Computed values

CrIBr2 (C2), spins alternating (001) planes
functional: HSE12
remark: doubtful: it includes the strain energy of another functional's geometry
energy relative to the ferromagnetic start: -1.11 meV per Cr atom

D022 NbNi$_3$, biaxial ε$_∥$ = +1.5%, (001) plane
functional: DFT-PBEsol
volume: 12.1 Å³/atom
experiment: unstrained NbNi3 (I4/mmm): volume 12.14 Å³/atom (diffraction)

alpha-lithium nitride, (0001) biaxial strain, ε$_∥$ = +2.4%, ε$_⊥$ = 0
functional: TASK
calculated band gap: 1.81 eV
experiment: unstrained Li3N (hexagonal alpha-Li3N, P6/mmm): band gap 2.18 eV (single crystal, optical measurement)

Al$_3$As$_2$CuS$_2$ (P-4m2)
functional: DFT-PBEsol
elastic constant C13: 62.76 GPa
elastic constant C33: 108.2 GPa
elastic constant C44: 45.70 GPa
Poisson's ratio (Hill average): 0.303
longitudinal speed of sound in a polycrystal: 5.928 km/s
transverse speed of sound in a polycrystal: 3.149 km/s